1. SnF4 (space group I4/mmm), Al substituting for Sn, 1 in 5: PBE+D3(BJ) cell spin magnetic moment 1 μ_B, largest atomic spin magnetic moment 0.241 μ_B
2. WHfTi2O8 (space group P2): PBEsol crystal density 6.583 g/cc, avg. NN distance rNN 1.960 Å, cell parameter a 5.473 Å, lattice constant b 5.479 Å, c-axis lattice parameter 5.630 Å, lattice parameter β (conventional cell) 118.9 °
3. LiF: PBE volume per atom 8.4 A^3/atom [observed: volume = 8.17 Å³/atom (diffraction)]
4. CrSi (space group P213): MACE-MPA-0 (machine-learned potential) volume per atom 12.5 A^3/atom [observed: volume = 12.33 Å³/atom (diffraction)]
5. LiYCu4 (space group F-43m), Cd_Cu, sublattice concentration 1/16: vdW-DF electronic DOS in a window of about ±0.4 eV centered on the Fermi energy 0.483 states/eV per atom
6. CdHgZnTe3 (010) (space group Imm2), film thickness 9.0 Å: WC electron affinity (EA) 3.73 eV
7. GeSiCSn (space group P3m1): rev-vdW-DF2 electronic DOS in a window of about ±0.2 eV centered on the Fermi energy 0.055 states/eV per atom
8. B2 CoAl (space group Pm-3m), (110) surface, 12.1 Å film: MEAM (force field) specific surface energy 1.77 J/m2
9. TlBiS2 (space group R-3m): PBE volume per atom 27.8 A^3/atom [observed: volume = 26.59 Å³/atom (295 K, diffraction)]
10. In (space group I4/mmm), (100) surface, 13.4 Å film: PBEsol electronic DOS in a window of about ±0.2 eV centered on the Fermi energy 0.491 states/eV per atom
11. RuIr (space group R-3m), (11-20) surface, 8.1 Å film: PBE (remark: doubtful: it includes the strain energy of another functional's geometry) specific surface energy 3.00 J/m2
12. Na2ZnGeO4 (space group C2/m), Ga_Zn, sublattice concentration 1/4: PBE ΔE_sub 0.29 eV
13. Pt3Ag2Au (space group P4/mmm): PET-OMat-S (machine-learned potential) mixing energy relative to PtAu and PtAg in the P4/mmm structure -21.36 meV atom⁻¹
14. ordered InSb0.3P0.1As0.6 (space group P1): PBEsol E_form -0.15 eV/atom
15. NbSiC2 (space group P3m1): WC electronic DOS in a window of about ±0.4 eV centered on the Fermi energy 0.353 states/eV per atom
16. La2ScInO6 (010) (space group P21/c), film thickness 11.7 Å: B3LYP computed smallest valence-to-conduction band gap at the same k-point 4.614 eV
17. D023 ZrAl3, Hf_Zr, with 10% hafnium: r²SCAN electronic DOS in a window of about ±0.4 eV centered on the Fermi energy 0.255 states/eV per atom
18. ordered Mg0.25Cd0.25Zn0.5O (space group Amm2): PBE average distance d_avg from Cd to the 4 nearest atoms 2.201 Å
19. TiCrSb2 (10-10) (space group P-3m1), film thickness 10.5 Å: PBEsol electronic DOS in a window of about ±0.2 eV centered on the Fermi energy 0.628 states/eV per atom, degree of spin polarisation around EF 4.14 %, largest atomic spin magnetic moment 2.793 μ_B
20. CoCu2Ti (110) (space group P4mm), film thickness 4.3 Å: PBE electronic DOS in a window of about ±0.2 eV centered on the Fermi energy 0.633 states/eV per atom
21. Ta2VC3 (space group I4/mmm), (110) surface, 8.7 Å film: WC (remark: doubtful: it includes the strain energy of another functional's geometry) specific surface energy 1.67 J/m2
22. Cu6AlSn (space group Pmm2), neutral V_Cu (site 2 of 4), periodic cell with 32 atoms: PBEsol avg. 1NN radial relaxation around the defect (+ outward, − inward) -0.017 Å, greatest distance moved by any host atom 0.145 Å
23. ordered YInAl0.5Ga1.5O6 (space group R3): PBEsol E_form -2.37 eV/atom
24. Pt6InSb (space group P4/mmm), neutral In vacancy, 32-atom cell, from the pure elements: PBE formation energy E_f 2.21 eV
25. ordered TaAs0.5P0.5 (space group Imm2): RPBE computed band gap Eg 0.00 eV
26. Li2MgSi (space group P-43m), Pt_Li (site 1 of 3), sublattice concentration 1/16: LDA (remark: doubtful: it includes the strain energy of another functional's geometry) ΔE_sub -0.98 eV
27. CoNiGeSi (100) (space group P21), film thickness 13.7 Å: PBE work function φ 4.68 eV
28. MgCu5S6 (space group Cm): RPBE electronic DOS in a window of about ±0.4 eV centered on the Fermi energy 0.760 states/eV per atom
29. ScNbInC (space group P63mc), neutral Nb_In, pure-element reservoirs, 32-atom supercell: LDA (remark: doubtful: it includes the strain energy of another functional's geometry) formation energy E_f 2.24 eV
30. ordered Sn0.5Si0.25Ge0.25O2 (space group Immm): LDA volume per atom 10.0 A^3/atom
31. ordered Mg0.5Zn0.5Te (space group P-4m2), Ga_Zn, sublattice concentration 1/8: MACE-MPA-0 (machine-learned potential) ΔE_sub 0.66 eV
32. ordered Ge0.5Si0.5O2 (space group P21): PET-OMAD-S+D3(BJ) (machine-learned potential) volume per atom 14.9 A^3/atom